DFT results

Crystal & Space group & System & Functional & Remark & Result & measured \\
\hline
CuTi2S4 & I41/amd & Fe substituting for Cu, 1 in 4 & GGA-PBE & - & electronic density of states near the Fermi level (within about 0.4 eV) 0.590 states/eV per atom; spin polarization P close to the Fermi level -30.78 %; total magnetization of the cell 1.551 μB; maximum site-projected spin moment 2.737 μB & - \\
HfVSe4 & P2/m & sheet, 2 layers & PBE+D3(BJ) & - & mean nearest-neighbour distance 2.553 Å; thickness t measured between outermost atomic centres 9.237 Å; mean interlayer distance 5.984 Å & - \\
monoclinic GaAlO3 & - & zinc atom occupying an aluminum lattice site (Zn(Al)), 25% Zn-doped & HSEsol & - & theoretical largest gap near EF 3.801 eV; total magnetization of the cell 1 μB; maximum site-projected spin moment 0.277 μB & GaAlO3 (alloy, R-3c): band gap 6.45 eV (film, XPS energy-loss onset) \\
monoclinic AgY2KO4 & C2/m & - & GGA-PBEsol & - & mean atomic volume 14.8 A^3/atom & - \\
monoclinic W2Nb2SSe7 & Pm & bromine atom occupying a selenium lattice site (Br(Se)) (site 7 of 7), on 1 of 14 sublattice sites & PBE+D3(BJ) & - & electronic density of states near the Fermi level (within about 0.4 eV) 0.291 states/eV per atom & - \\
monoclinic Ga5As4Sb(010) surface & Cm & 8.3 Å thick film & r²SCAN & doubtful: it includes the strain energy of another functional's geometry & γ_surf 0.64 J m-2 & - \\
bcc W(110) surface & - & 11.2 Å thick film & PET-OMat-S (machine-learned potential) & - & γ_surf 3.16 J m-2 & W (Im-3m): mean surface energy 2.9 J/m² (crystal-vapor) \\
orthorhombic Mo2W3Si10 & Fmmm & - & r²SCAN+rVV10 & doubtful: it includes the strain energy of another functional's geometry & formation enthalpy -0.40 eV/atom & - \\
monoclinic NiCoHfSi2(010) surface & C2/m & 3.7 Å thick film & WC & doubtful & electronic density of states near the Fermi level (within about 0.2 eV) 0.757 states/eV per atom & - \\
monoclinic AuRbBr3 & C2/m & - & HSE06@PBE & - & theoretical lowest direct bandgap 1.416 eV & - \\
PtCo2Ni & P3m1 & - & GGA-PBEsol & - & electronic density of states near the Fermi level (within about 0.4 eV) 0.995 states/eV per atom; spin polarization P close to the Fermi level -57.27 %; maximum site-projected spin moment 1.752 μB & - \\
CdZn4S4Te & R3m & - & Stillinger-Weber (force field) & - & softest optical mode frequency at q = 0 (negative if unstable) 48.80 cm⁻¹ & - \\